Calculated properties

orthorhombic SrBr2O4 [Fddd, No. 70] by HSE06 → calculated E_gap 3.27 eV
ZrNb3Sn2C2 [P3m1] by PBEsol → E_form -0.61 eV per atom
tetragonal Mg5Ni2Ge [I4/mcm, No. 140] by PBEsol → fully quasi-harmonic average linear thermal expansivity at 300 K using the PBEsol functional 16.3 ppm/K, PBEsol thermal expansion mode cancellation ratio −α_neg/α_pos at 300 K 0.0 %, mismatch of mean αL(300 K) with 21 × 10⁻⁶ K⁻¹ (DFT-PBEsol) 5.6 ppm/K
trigonal MgBe2As2 [P-3m1, No. 164] by an independent-particle absorption spectrum (r2SCAN, shifted to HSE06's gap) → ε∞ (IPA) 9.32, static birefringence Δn (IPA) 0.071, static refractive index in the independent-particle approximation 3.05, polarization anisotropy of the absorption onset 0.29 eV, calculated energy of the absorption threshold above the fundamental gap 2.41 eV
orthorhombic B2O3 [Fdd2, No. 43] by r²SCAN → εs 3.8 [experiment: B2O3 (amorphous): static permittivity = 3.2 (trace sodium oxide impurity)]
orthorhombic AgHgGaSe3 [C222_1, No. 20] by r2SCAN+rVV10 → total magnetic moment per atom 0.00 μB/atom
K2TeCl4 [P4/mmm] by r²SCAN → V/N 32.2 Å3/atom
chalcopyrite CdGeAs2 [I-42d] by r2SCAN+D4 → effective mass of electrons 0.03 m_0 [experiment: electron mass = 0.02 m_e]
rhombohedral YAuO2 [R-3m, No. 166] by r²SCAN → volumetric mass density 8.00 g/cc, decomposition energy (negative if stable) 60 meV per atom, cohesive energy of the solid 5.75 eV per atom
triclinic NbS2Br2 [P-1, No. 2] by HSE06 → calculated smallest direct band-gap energy Eg,dir 2.47 eV
rhombohedral Ti2Te3Se3O16 [R-3, No. 148] by HSE06 → E_form -1.41 eV per atom
monoclinic Hg2BO3 [C2/m, No. 12] by r2SCAN+rVV10 → V/N 15.4 Å3/atom
AuAlTe2 [I-42d] by r2SCAN+D4 → total magnetic moment per atom 0.00 μB/atom
tetragonal Ba2Mn2SbAsF2 [P4/nmm, No. 129] by r²SCAN → total magnetic moment per atom 0.00 μB/atom
tetragonal RbCu4PoS2 [P4/mmm, No. 123] by r²SCAN → electrical resistivity of a square nanowire 8 nm wide at 300 K (r2SCAN) 46.7 μΩ cm
monoclinic Cd(NH3)I [C2/m, No. 12] by HSE06+D3 → E_form -0.41 eV per atom
rhombohedral LiBaIrH6 [R3m, No. 160] by r²SCAN → volumetric mass density 4.94 g/cc, decomposition energy (negative if stable) 16 meV per atom, cohesive energy of the solid 3.36 eV per atom
cubic PtGe2 [Fm-3m, No. 225] by r²SCAN → E_form -0.27 eV per atom
orthorhombic Rh2IrZnAl2 [Amm2, No. 38] by r²SCAN → V/N 13.3 Å3/atom
CaIn2Te4 [P4/nbm], temperature: 300 by Boltzmann equation in PET-MAD, on a structure that the potential relaxed and DFT didn't → relative weight of the Wigner coherence term in κ_lat at 300 K (BTE with an ML interatomic potential) 14 %, 4-phonon scattering normalised by total scattering for heat-transporting modes at 300 K (phonon Boltzmann equation, MLFF) 13 %, phonon mean free path at 50% cumulative lattice thermal conductivity at 300 K (BTE, machine-learning potential) 8.8 nm
monoclinic Li6BaPd [Cm, No. 8], element: Ba by PET-MAD, harmonic (on a structure that the potential relaxed and DFT didn't) → lowest Γ-point optical phonon frequency from a machine-learned potential (negative if imaginary) 55 cm^-1, MLIP highest zone-center phonon frequency without the non-analytical correction 392 cm^-1, lowest vibrational wavenumber among modes that double the unit cell (machine-learned force field, negative when imaginary) 20 cm^-1, most negative phonon frequency (MLIP, 0 if no imaginary modes) 0 cm^-1, highest phonon frequency from a machine-learned interatomic potential 404 cm^-1, MLIP-predicted mean phonon wavenumber 192 cm^-1
hexagonal RbYO2 [P6_3/mmc, No. 194] by a calculation of effective masses (r2SCAN on HSE06's structure, without spin-orbit coupling) → minimum eigenvalue of the hole effective-mass tensor 2.88 m_0, effective hole mass mh* along the direction of largest mass 15.43 m_0, VB1–VB2 splitting at the VBM 0.00 eV, smallest splitting between the lowest and next conduction bands near the conduction band minimum 0.52 eV, smallest separation ΔE_min to the next band for near-edge hole states 0.00 eV, magnitude of the exchange splitting of the conduction band edge 0.00 eV
rhombohedral Sn2TeCl2 [R-3m, No. 166] by r²SCAN → electronic contribution to the dielectric constant from r2SCAN 8.90
tetragonal LiScSn2 [P4/mmm, No. 123] by r²SCAN → total magnetic moment per atom 0.00 μB/atom